Cs7NbIn3As5 (P-1): calculated and measured properties

Volume
- calculated, r2SCAN+rVV10: 38.72 Å³/atom
- experiment: 38.95 Å³/atom (diffraction)

Density
- calculated, r2SCAN+rVV10: 4.67 g/cm³
- experiment: 4.642 g/cm³ (triclinic, single crystal, calculated from unit cell, X-ray)